Calculated properties

formula & symmetry & system & theory & result & experimental value \\
\hline
Sn$_2$CuPd$_2$ & P$\bar{3}$m1, trigonal & - & r²SCAN & E$_{form}$ -0.33 eV per atom & - \\
AlN & F$\bar{4}$3m, cubic & (001) biaxial strain, ε = -3% & mBEEF & mean atomic volume 10.0 A^3/atom & unstrained AlN (P63mc): volume = 10.43 Å³/atom (diffraction) \\